PET-OMat-S (machine-learned potential) run on Mg2SiO4 (space group P-3m1, no. 164), uniaxial strain ε = +1.2% along [11-20] finished: average volume per atom = 10.8 Å^3/atom [experiment: unstrained Mg2SiO4 (Pnma): volume = 10.37 Å³/atom (295 K, diffraction)]
PET-OMat-S (machine-learned potential) run on ordered Sn0.375Si0.125Ge0.5 (space group Cm, no. 8), uniaxial strain ε = +3% along [001] (remark: without LO-TO splitting) finished: ω_max(Γ) = 318 cm-1